Computed values

Au4Al [P-421c] by r²SCAN -> volume 17.5 Å³ per atom [observed: Au4Al (P213): volume 16.59 Å³/atom (diffraction)]
barium nickelate [Pnma, No. 62] by GGA-PBE -> density 5.88 g/cm³, cohesive energy 4.90 eV/atom
FeCo$_{2}$Na$_{3}$O$_{6}$ [C2/m] by r²SCAN -> calculated band gap 1.55 eV
RbCr(C$_{2}$O$_{4}$)$_{2}$·2H$_{2}$O [C2/m] by r²SCAN -> largest atomic moment 2.41 μB, magnetisation 0.00 T, lead of parallel spins over the best other order 0.0 meV per magnetic atom
OsFeTiSi [F$\bar{4}$3m] by HSE -> calculated band gap 1.44 eV
K3TlO3 [C2/m] by r²SCAN (remark: the crystal is unstable) -> energy to give off O2 2.69 eV per molecule
Ba2CoNbO6 [C2/m] by r2SCAN+U -> energy of formation -2.75 eV per atom
Al$_{2}$NiFe [Fm$\bar{3}$m], double counting: fixed, kelvin: 600 by PBEsol+DMFT at 600 K with a fixed double counting, paramagnetic -> paramagnet's gap by DMFT 0.0 eV, mass enhancement by DMFT 1.8, electronic heat capacity coefficient γ by DMFT, per formula unit 10.7 mJ/(mol K²), paramagnet's largest lasting local moment along one axis by DMFT 0.5 μB, largest instantaneous local moment along one axis by DMFT 1.68 μB